Calculated properties

RuAl (Pm-3m), on the lattice of NiAl
functional: PBE
remark: doubtful
Fermi velocity averaged over the Fermi surface: 6.264 10⁵ m/s

zinc-blende GaN (F-43m)
functional: optB88-vdW
mean atomic volume: 11.9 A^3/atom
lab value: GaN (P63mc): volume 11.52 Å³/atom (diffraction)

BaBiO2Cl (Cmcm, orthorhombic), ε_biax = +2% in the (001) plane, all other strains zero
functional: LDA
harmonic average of the effective mass of holes over crystal directions: 2.679 m_0
total energy per atom referenced to zero strain: 5.246 meV per atom
mean in-plane stress σ∥ (positive = tensile): 1.942 GPa

La5Sn3 (P63/mcm, hexagonal)
functional: RPBE
mean density of states in a window of roughly ±0.4 eV centred on EF: 1.062 states/eV per atom

Sn4Se5S3 (Cm, monoclinic)
functional: PBE
effective mass of electrons: 0.34 m_0

HfZr2TiO8 (Pm, monoclinic), (001) plane strained biaxially by +3%
functional: PBEsol
calculated direct band gap: 3.374 eV

CoAlO3 (R-3, rhombohedral), under 9 GPa pressure
functional: AM05
remark: doubtful
harmonic average of the effective mass of holes over crystal directions: 4.259 m_0

A15 Nb3Ga
functional: BLYP
enthalpy of formation: -0.10 eV atom⁻¹

Mg3Cd3Zn2O8 (Pmm2, orthorhombic), (001) plane strained biaxially by +3%
functional: PBE
total energy per atom referenced to zero strain: 14.26 meV per atom
mean in-plane stress σ∥ (positive = tensile): 6.685 GPa

Sc3InN4 (Pm-3m, cubic), under 10 GPa pressure
functional: r2SCAN
frequency of the lowest Γ-point optical mode (negative values denote imaginary frequencies): 171.1 1/cm

Ge2SiN4 (Cc), +3.6% shear strain between [100] and [010]
functional: PBE
total energy per atom referenced to zero strain: 7.157 meV per atom
tangential stress: 5.795 GPa

epsilon-TiH2 (I4/mmm, tetragonal), (110) plane strained biaxially by +1%
functional: revPBE
frequency of the lowest Γ-point optical mode (negative values denote imaginary frequencies): 1068 1/cm

SnGeSiSe6 (P2, monoclinic)
functional: PBEsol
calculated band gap: 0.32 eV

MnFePtCo (P4mm, tetragonal)
functional: PBEsol
remark: doubtful
magnetic moment: 0.00 μB/atom

ZrNbN2 (P4/mmm, tetragonal), ε_[110] = -3%, uniaxial
functional: PBE
remark: doubtful
total energy per atom referenced to zero strain: 19.78 meV per atom

LiAlF4 (P-43m, cubic)
functional: GW (G0W0 from PBE)
calculated band gap: 11.67 eV

GeBiSbTe4 (I-4m2, tetragonal)
functional: PBE
enthalpy of formation: -0.02 eV atom⁻¹

Zn3GeSe4, free-standing 2D crystal
functional: PBE
enthalpy of formation: -0.12 eV atom⁻¹

TiHfO4 (Cmmm), +1.6% biaxial strain in the (001) plane, other dimensions held
functional: SevenNet-l3i5 (machine-learned potential)
total energy per atom referenced to zero strain: 7.998 meV per atom
mean in-plane stress σ∥ (positive = tensile): 6.553 GPa

SnSi5Ge6 (P3m1, trigonal)
functional: PBEsol
calculated band gap: 0.00 eV

Nb2W3C2N3 (P-6m2, hexagonal)
functional: RPBE
mean density of states in a window of roughly ±0.2 eV centred on EF: 0.266 states/eV per atom

SrCr2As2 (I4/mmm, tetragonal)
functional: PBE
mean atomic volume: 20.2 A^3/atom

VHfZrNbO8 (I-4), at 1.5 GPa
functional: HSEsol
magnetic moment: 0.17 μB/atom

C3Si (P-4m2, tetragonal), (001) plane strained biaxially by +1%
functional: PBEsol
mean atomic volume: 8.1 A^3/atom